Calculated properties

Crystal & Space group & observed & Method & Remark & Result \\
\hline
2H-GaSb & - & GaSb (F-43m): highest zone-centre phonon 226 cm⁻¹ (by Raman scattering, on a bulk sample) & PBEsol+D3 & without LO-TO splitting & highest-frequency Γ mode without LO–TO splitting 227 1/cm \\
ordered W$_{0.5}$Mo$_{0.5}$N & P3m1, No. 156 & - & PBE & - & cell volume per atom 11.9 A^3/atom \\